Computed values

1. Mo1 Ni3 [R3̄m]: HSE06 hybrid DFT average volume per atom 12.4 Å³/atom [experiment: Mo1 Ni3 (Pmmn): volume 11.90 Å³/atom (diffraction)]
2. ordered Ba₀.₅Ca₀.₅Sc₂O₄ [F4̄3m]: r2SCAN meta-GGA average volume per atom 14.3 Å³/atom
3. inverse Heusler Mn₂CoGe, -0.75% (001) biaxial strain: r2SCAN meta-GGA (remark: doubtful: the run may have ended in a false, metastable or unconverged electronic or spin state) average volume per atom 13.2 Å³/atom
4. Bi1 O4 Ta1 [I4₁/amd]: MS0 average volume per atom 15.8 Å³/atom [experiment: Bi1 O4 Ta1 (Pnna): volume 13.72 Å³/atom (diffraction)]
5. ordered HfSe₁.₈Te₀.₂ [P3m1]: rev-vdW-DF2 average volume per atom 25.3 Å³/atom
6. TaV8Mo [C2/m]: MACE-MPA-0 (machine-learned potential) average volume per atom 14.1 Å³/atom
7. Br5 Cl1 Cs2 Hf1 [I4mm]: DFT (PBEsol) average volume per atom 34.3 Å³/atom
8. pyrite PtN₂, +1% strain applied along the [001] axis: PET-OMat-S (machine-learned potential) average volume per atom 9.6 Å³/atom
9. Bi1 Cl1 Se1 [P2₁/m]: r2SCAN+D3(BJ) average volume per atom 30.0 Å³/atom
10. Nb2Se3 [P21/m], +3.6% biaxial strain in the (100) plane: PBEsol+D3(BJ)-ATM average volume per atom 19.6 Å³/atom [experiment: unstrained Nb2Se3 (P21/m): volume 20.02 Å³/atom (diffraction)]
11. Hf1 Mn2 Ni9 [P4/mmm], -0.75% strain applied along the [100] axis: DFT (PBEsol) average volume per atom 11.3 Å³/atom
12. Pb5STe2Se2 [Imm2], +1% uniaxial strain along [010]: DFT (PBEsol) average volume per atom 30.1 Å³/atom
13. Pd1 Ru6 Sn4 [P3m1], pressurized to 3 GPa: MACE-MPA-0 (machine-learned potential) average volume per atom 16.8 Å³/atom
14. Be4 Cd1 S3 Te2 [Imm2]: mBEEF average volume per atom 19.4 Å³/atom
15. In4 Lu1 Pt2 Y1 [Amm2]: DFT (PBEsol) average volume per atom 21.2 Å³/atom
16. Al3Cu4 [I4/mmm], -1% uniaxial strain along [001]: SevenNet-0 (machine-learned potential) average volume per atom 13.1 Å³/atom